Task: estimate the PET-OMAD-S (machine-learned potential) result for rhombohedral rubidium indium bismuth iodide (Rb2InBiI6) [R3] (external pressure of 1 GPa) (remark: doubtful; without LO-TO splitting).
Answer: highest optical phonon frequency at Γ 117 cm⁻¹

Task: estimate the rVV10 result for rhombohedral molybdenum selenide (MoSe2) [R-3m] (remark: without LO-TO splitting).
Answer: highest optical phonon frequency at Γ 280 cm⁻¹
In the lab, MoSe2 (2H, P63/mmc) shows a highest zone-centre phonon of 353 cm⁻¹ (few layers, film, 2 layers, 300 K, confocal Raman).

Q: What does PET-OMAD-S (machine-learned potential) give for Ti2TaAl5 [I4/mmm] (remark: without LO-TO splitting)?
A: The highest optical phonon frequency at Γ is 334 cm⁻¹.

Task: estimate the GAM result for tetragonal cesium sodium selenide (CsNaSe) [P4/nmm] (fixed RbNaSe cell) (remark: without LO-TO splitting).
Answer: highest optical phonon frequency at Γ 189 cm⁻¹

Task: estimate the DFT (r2SCAN) result for monoclinic RbSiH2 [C2] (biaxially strained by +1% in the (100) plane) (remark: without LO-TO splitting).
Answer: highest optical phonon frequency at Γ 1937 cm⁻¹

Q: What does DFT (r2SCAN) give for cubic Ta-Ir-Co compound TaIrCo4 [F-43m] (remark: without LO-TO splitting)?
A: The highest optical phonon frequency at Γ is 352 cm⁻¹.

Task: estimate the DFT (r2SCAN) result for rhombohedral Mo2Si3C5 [R3m] (under biaxial strain of +2% in the (0001) plane, other dimensions fixed) (remark: without LO-TO splitting).
Answer: highest optical phonon frequency at Γ 818 cm⁻¹

Q: What does DFT (r2SCAN) give for orthorhombic NaPS3 [Immm] (remark: without LO-TO splitting)?
A: The highest optical phonon frequency at Γ is 661 cm⁻¹.